- BrGaSe3Zn2 (No. 1): r2SCAN with spin-orbit coupling band gap with spin-orbit coupling in r2SCAN 2.15 eV
- Ir(111) surface under +1.8% strain at 180 °C: RPBE harmonic vibrations M-CO stretch of atop CO 519 cm⁻¹, C-O stretch of atop CO 2043 cm⁻¹
- ClCuTe2 (No. 14): r2SCAN+rVV10 volume 27.2 Å³ per atom [experiment: volume = 27.39 Å³/atom (diffraction)]
- SnSe doped to 10^19.75 cm⁻³ with lithium and grown at 500 °C with the anion chemical potential a fraction 1 of the way from the anion-poor to the anion-rich limit: HSE (33% exact exchange) acceptor level 0.00219 eV